Simulation summary

Compound; Space group; Case; Functional; Result; measured
Al₄Cu₃YO₁₂; Im3̄; -; r2SCAN; compression modulus 234 GPa; -
AgAsP2S6; Pc; -; HSE06; theoretical minimum direct band gap 2.69 eV; -
Ti₂Ca₅N₆; Cm; -; r2SCAN; net spin moment 0.0 μB per atom; -
MnCuLiTe₂; Fdd2; -; r2SCAN; cell volume per atom 25 Å3/atom; -
Ra2MgTeO6; Fm-3m; -; G0W0 with spin-orbit coupling; theoretical bandgap energy 4.3 eV; -
Y2Au2InBi; I-42d; -; PBE; "mass density 9.35 g/cc; decomposition energy (negative if stable) 4 meV per atom; E_coh 4.00 eV/atom; total density of states (TDOS) at E_F 0.054 per eV per atom"; -
tungsten(IV) selenide; P6̄m2; -; an optimally tuned hybrid with spin-orbit coupling; theoretical bandgap energy 1.4 eV; WSe2 (P-6m2): optical gap 1.74 eV (film, 1 layer, 0 K, photoluminescence of the neutral exciton)
OsKO₃; Fd3̄m; -; r²SCAN+rVV10; "mass density 6.69 g/cc; decomposition energy (negative if stable) 61 meV per atom; E_coh 5.06 eV/atom"; -
Fe₂Sr₂O₅; P4/mmm; -; r²SCAN+U; "largest atomic magnetic moment 3.71 μ_B; magnetization 0.00 T; energy by which FM order is favored over the best competing order -316.3 meV per magnetic atom"; Fe2Sr2O5 (Pnma): ordered moment 4.5 μB (for Fe, 77 K)
NaZn₂BO₃Cl₂; R32; -; HSE06; theoretical minimum direct band gap 5.73 eV; -
TaCrPb₂O₆; Fm3̄m; -; r2SCAN; formation energy -2.2 eV/atom; -
BiBaRb; P6̄2m; -; HSE06; theoretical minimum direct band gap 0.57 eV; -
MnSrAs₂; Imm2; -; r2SCAN; "mass density 5.19 g/cc; decomposition energy (negative if stable) -11 meV per atom; E_coh 3.63 eV/atom; total density of states (TDOS) at E_F 0.04 per eV per atom"; -
GdRhIn; P-62m; -; r2SCAN; "largest atomic magnetic moment 7.10 μ_B; magnetization 0.00 T; Fermi-level spin polarization magnitude 0.0 %; energy by which FM order is favored over the best competing order -3 meV per magnetic atom"; -
Co₄Fe₃Ti; Im3̄m; -; r2SCAN; net spin moment 1.8 μB per atom; -
Al₂SrSe₄; I422; -; r²SCAN+rVV10; cell volume per atom 26 Å3/atom; -
beryllium dihydroxide; P2₁2₁2₁; -; r2SCAN; formation energy -1.8 eV/atom; formation enthalpy -904 kJ/mol, or -1.87 eV/atom (298 K)
Sn₃Pt₂RhSc₃; P6̄2m; -; PBE; net spin moment 0.0 μB per atom; -
Ca₃GeN; Pm3̄m; -; r2SCAN; cell volume per atom 22 Å3/atom; volume 21.53 Å³/atom (diffraction)
NbHf₂O₆Br; Pm; -; r²SCAN+rVV10; formation energy -3.2 eV/atom; -
CrAsTe₃; P2₁/m; -; r²SCAN+rVV10; cell volume per atom 27 Å3/atom; -
Hf3Se2S4; C2/m; -; HSE06 with spin-orbit coupling; "E_g,dir − E_g (HSE06+SOC) 0.69 eV; SOC-induced band gap narrowing (HSE06) 0.08 eV"; -
marcasite-type manganese diantimonide; -; -; r²SCAN+rVV10; "mass density 6.98 g/cc; decomposition energy (negative if stable) 29 meV per atom; E_coh 3.15 eV/atom; total density of states (TDOS) at E_F 0.33 per eV per atom"; -
FeTiAs; P4/nmm; no spin; r²SCAN+rVV10; formation energy -0.6 eV/atom; -